{"compound": "rutile-type SiO2", "method": "GGA-PBEsol", "theoretical smallest direct gap [eV]": 5.318, "experiment": "optical gap = 8.75 eV (single crystal, 290 K, optical absorption threshold)"}
{"compound": "C20H20S2", "space_group": "P-1", "system": "at 2 GPa", "method": "GW (G0W0 from HSE06)", "theoretical smallest direct gap [eV]": 4.482}
{"compound": "monoclinic TlKO", "space_group": "C2/m", "system": "+1.6% uniaxial strain along [100]", "method": "HSE06 hybrid DFT", "theoretical smallest direct gap [eV]": 2.563}
{"compound": "triclinic C12H12N2Te2", "space_group": "P-1", "method": "HSE06+D3(BJ)", "theoretical smallest direct gap [eV]": 2.179}
{"compound": "orthorhombic NbBi3O7", "space_group": "C222_1", "method": "HSE06 hybrid DFT", "theoretical smallest direct gap [eV]": 3.184}
{"compound": "C6H9FO4", "space_group": "P212121", "system": "at 2 GPa", "method": "GW (G0W0 from r2SCAN)", "theoretical smallest direct gap [eV]": 7.808}
{"compound": "hexagonal Ga4LiNa3C4", "space_group": "P-6m2", "method": "HSE06 hybrid DFT", "theoretical smallest direct gap [eV]": 0.875, "hole mass (harmonic mean over directions) [m_e]": 0.572}
{"compound": "orthorhombic Zn5Mg2O7", "space_group": "Imm2", "method": "GGA-PBEsol", "theoretical smallest direct gap [eV]": 1.202}
{"compound": "tetragonal SnCl2F", "space_group": "I4/mmm", "system": "on the lattice of PbCl2F", "method": "GW (G0W0 from HSE06)", "theoretical smallest direct gap [eV]": 4.814}
{"compound": "rhombohedral SiBiTe3", "space_group": "R-3", "method": "HSE06+D3", "theoretical smallest direct gap [eV]": 1.359, "experiment": "band gap = 0.25 eV (infrared absorption edge)"}
{"compound": "tetragonal HgCu2SiS4", "space_group": "I-42m", "system": "at 2 GPa", "method": "HSE06 hybrid DFT", "theoretical smallest direct gap [eV]": 1.748, "hole mass (harmonic mean over directions) [m_e]": 0.500}
{"compound": "PbBiSbTe4", "space_group": "P21/m", "method": "rev-vdW-DF2", "theoretical smallest direct gap [eV]": 0.306}